| compound | space group | system | theory | remark | mean atomic volume [Å3/atom] | experiment |
|---|---|---|---|---|---|---|
| Cs$_{2}$GeClBr$_{3}$ | Immm | -1% (001) biaxial strain | r²SCAN | - | 37.0 | - |
| TiZrTaSe6 | P3m1 | - | rVV10 | - | 23.7 | - |
| Al5GaN5As | P1 | +2.4% biaxial strain in the (001) plane | r²SCAN | - | 12.5 | - |
| Cu2FeAlO4 | P-3m1 | +2% biaxial strain in the (10-10) plane | PET-OMat-S (machine-learned potential) | - | 10.8 | - |
| PbSbSe₂I | #12 | - | HSE | - | 33.3 | - |
| Ga$_{2}$PAs | Cm | +1% (010) biaxial strain | GFN1-xTB (tight binding) | - | 23.5 | - |
| Ca2ZnSn | Fm-3m | - | PET-MAD-S 1.6 (machine-learned potential) | - | 26.5 | - |
| V$_{4}$TiC$_{5}$ | R$\bar{3}$m | P = 1.5 GPa | r²SCAN | - | 9.1 | - |
| CaRuPb2O6 | R3 | R3 order with 71% unlike pairs | GGA-PBEsol | - | 14.1 | - |
| Cu$_{8}$Ga | I4/mmm | - | GFN1-xTB (tight binding) | - | 14.5 | - |
| MnCoFe$_{2}$ | P4/mmm | - | LDA | - | 10.4 | - |
| SbS | P$\bar{3}$m1 | -0.5% (0001) biaxial strain | rVV10 | - | 26.4 | - |
| Rb$_{2}$AuNiF$_{6}$ | Fm$\bar{3}$m | - | SevenNet-0 (machine-learned potential) | - | 16.1 | - |
| C$_{6}$Al$_{2}$Cl$_{10}$N$_{2}$S$_{4}$ | P$\bar{1}$ | - | r2SCAN+D4 | - | 22.0 | volume 22.63 Å³/atom (293 K, diffraction) |
| NiPO4 | I41/a | at 6 GPa | GGA-PBEsol | - | 10.1 | - |
| SrCa$_{3}$Po$_{4}$ | Pm$\bar{3}$m | +0.5% (110) biaxial strain | HSE | - | 36.6 | - |
| Al4Si3GeO14 | R-3m | - | HSE | - | 8.6 | - |
| Ni$_{2}$AgPb | I4/mmm | - | MACE-MPA-0 (machine-learned potential) | - | 15.7 | - |
| Cl | Fmmm | - | HSE06+D3 | - | 34.0 | Cl (Cmce): volume 27.53 Å³/atom (22 K, diffraction) |
| CoPdNi6 | P-6m2 | - | PET-OMat-S (machine-learned potential) | - | 11.4 | - |
| Mn$_{6}$AlGe | P$\bar{6}$m2 | - | r²SCAN | not the ground state | 14.1 | - |
| LaFeIrAsP | C222 | - | HISS | - | 17.3 | - |
| InGaSSe | R3m | -1.6% biaxial strain in the (0001) plane | HSE06+D3 | - | 25.2 | - |
| LaTaSbO$_{6}$ | P312 | - | vdW-DF-cx | - | 14.7 | - |
| RuPd3 | Pm-3m | - | PET-OMat-S (machine-learned potential) | - | 14.9 | - |
| Zr$_{2}$N$_{2}$Te | Immm | +3% (001) biaxial strain | SOGGA11 | - | 20.0 | - |
| ThCr2Si2-type NpFe$_{2}$Ge$_{2}$ | - | - | GGA-PBEsol | doubtful | 15.3 | - |
| Fr$_{3}$CuAg$_{2}$Sb$_{2}$ | C2/m | - | PET-MAD-S 1.6 (machine-learned potential) | - | 38.0 | - |
| HfZr$_{2}$PtSe$_{8}$ | C2/m | - | rev-vdW-DF2 | - | 24.2 | - |
| C$_{3}$H$_{9}$ISn | P2$_{1}$/m | - | HSE06+D3 | - | 14.2 | - |
| CuAl$_{2}$S$_{3}$I | Cm | - | HSE | - | 22.6 | - |
| Na$_{2}$TlPO$_{4}$ | I$\bar{4}$2m | - | SevenNet-l3i5 (machine-learned potential) | - | 15.3 | - |